LiRuIn2 (Fm-3m): theory against experiment

Lattice constant a. Calculations give 6.522 Å with DFT (PBE), 6.426 Å with DFT (PBEsol) and 6.464 Å with DFT (r2SCAN). Measurements give 6.439 Å (diffraction).

Volume. Calculations give 16.68 Å³/atom with r2SCAN+rVV10, 16.6 Å³/atom with MS2, 17.48 Å³/atom with SevenNet-0 (machine-learned potential), 16.88 Å³/atom with DFT (r2SCAN), 16.58 Å³/atom with DFT (PBEsol), 16.02 Å³/atom with DFT (LDA), 17.16 Å³/atom with MACE-MPA-0 (machine-learned potential), 16.87 Å³/atom with r2SCAN+SOC, 16.75 Å³/atom with hybrid DFT (HSE06), 18.36 Å³/atom with vdW-DF, 17.37 Å³/atom with PET-OMat-S (machine-learned potential), 17.34 Å³/atom with DFT (PBE), 16.9 Å³/atom with PET-MAD-S 1.6 (machine-learned potential) and 16.67 Å³/atom with WC. In the lab it is 16.69 Å³/atom (diffraction).